Ga2Se3 (I41md) was studied in PBEsol+D3(BJ) (remark: doubtful: it includes the strain energy of another functional's geometry), where its formation energy equals -0.46 eV per atom. In experiments on Ga2Se3 (phase not stated), the formation enthalpy is -406 kJ/mol (298 K, emf cell).
Within PBEsol, triclinic Hf$_2$Ca$_2$Ge$_2$O$_9$Cl (P1) (two solute atoms near each other) (remark: doubtful: the cells may differ in a second way, such as a distortion that only some of them made, so their differences needn't come from the stated change) is found to have an interaction energy of the pair (negative for attraction) of -2.505 eV.
Within LDA, neutral Vac$_\text{Sb}$ (site 1 of 2) in rhombohedral In$_7$PAs$_4$Sb$_2$ (R3m) (42-atom supercell, elemental reference states) (remark: doubtful: it includes the strain energy of another functional's geometry) is found to have a formation energy of 1.86 eV.
Within PBEsol, a (1 0 0) slab of monoclinic InAg$_2$Sr$_2$ (C2/c) (film thickness 10.3 Å) is found to have a density of states within about 0.2 eV of the Fermi level of 0.615 states/eV per atom.
orthorhombic MgCa$_3$S$_2$O$_2$ (Cmmm) was studied in LDA, where its volume equals 16.9 Å³ per atom.
Mo substituting for Ta in Ta2O5 (Cmmm) (25% Mo) was studied in HSE06, where its calculated gap between filled and empty levels equals 1.062 eV, its net spin moment of the cell equals 1 μB and its largest spin moment on one atom equals 0.864 μB.
tetragonal Ag$_3$LiSc$_4$Se$_8$ (I$\bar{4}$) was studied in PBEsol, where its hole mass (harmonic mean over directions) equals 0.474 m_e and its energy of mixing from ScAgSe2 and ScLiSe2 in the P-421m structure equals 1.557 meV/atom.
Neutral Vac$_\text{Ru}$ (site 2 of 3) in tetragonal Al$_6$CoRu$_5$ (P4/mmm) (supercell size: 24 atoms) was studied in r2SCAN, where its density of states within about 0.4 eV of the Fermi level equals 0.665 states/eV per atom.
Within HSE06, Au$_\text{Ag}$ in tetragonal Ga$_2$InAg (P4/mmm) (1 of 8 replaced) is found to have a substitution energy of -0.39 eV.
Within optB88-vdW, monoclinic TaHfTiSe$_6$ (Cm) is found to have a density of states within about 0.2 eV of the Fermi level of 0.418 states/eV per atom.
Within r2SCAN+rVV10, neutral Vac$_\text{O}$ (next to 2 Co, 1 Fe and 1 Ni) in orthorhombic NiFeCoO$_4$ (Imma) (supercell size: 28 atoms) (remark: doubtful: the moment doesn't fit the electron count, so bands are partly filled on this k-mesh) is found to have a net spin moment of the cell of 35.2 μB and a largest spin moment on one atom of 3.792 μB.
Within HSE06, a (10$\bar{1}$0) slab of hexagonal Fe$_3$RuTa$_2$ (P6$_3$/mmc) (film thickness 8.2 Å) is found to have a net magnetic moment of 1.39 μB per atom.
Within r2SCAN, Cl substituting for N in LaNiN (P42/mmc) (1 in 8) is found to have a lattice constant a of 3.737 Å, a lattice constant c of 7.377 Å, a mean distance from the doped site to its 2 nearest neighbours of 2.071 Å and a change in volume per atom of 4.407 %.
Within HSE12, a (0 1 0) slab of orthorhombic PdTa$_2$ (Fmmm) (film thickness 12.8 Å) is found to have a density of states within about 0.2 eV of the Fermi level of 0.621 states/eV per atom.
In3AlAs4 (Amm2) was studied in PBEsol, where its formation energy equals -0.23 eV per atom.
scheelite-type CrSrO$_4$ was studied in PBEsol (remark: without LO-TO splitting), where its highest zone-center phonon frequency equals 934 cm⁻¹. In experiments on CrSrO4 (P21/c), the highest zone-centre phonon is 970 cm⁻¹ (single crystal, Raman spectroscopy).
Within r2SCAN+D3(BJ), a freestanding sheet of orthorhombic HfNAt (Pmmn) (layer number N = 1) (remark: doubtful) is found to have a hole mass (harmonic mean over directions) of 0.250 m_e.
A (0 0 1) slab of monoclinic SrGeSe$_3$ (C2/m) (film thickness 4.7 Å) was studied in MS-B86bl, where its ionization potential equals 5.49 eV.
Within mBEEF, W$_\text{Cu}$ in orthorhombic Cu$_2$MgSiS$_4$ (Pmn2$_1$) (1 of 8 replaced) is found to have a net spin moment of the cell of 1 μB and a largest spin moment on one atom of 0.637 μB.
Within PBEsol, neutral Pt$_\text{Yb}$ in cubic PtYbSb (F$\bar{4}$3m) (supercell size: 24 atoms) is found to have a density of states within about 0.4 eV of the Fermi level of 4.996 states/eV per atom.
A (0 1 0) slab of orthorhombic GaZnSr (Imm2) (film thickness 11.3 Å) was studied in PBEsol, where its work function equals 3.87 eV.
A (1 0 0) slab of tetragonal SrHN (I4mm) (film thickness 9.4 Å) was studied in HSE12, where its ionization potential equals 2.58 eV.
A (1 0 0) slab of tetragonal Ga$_2$Ti$_2$Y (I4/mmm) (film thickness 4.0 Å) was studied in HISS (remark: doubtful: it includes the strain energy of another functional's geometry), where its surface energy equals 1.60 J/m².
Within r2SCAN+D4, the (10-10) surface of AlSiO3 (P-31m) (4.1 Å film) is found to have an ionization potential of 5.87 eV.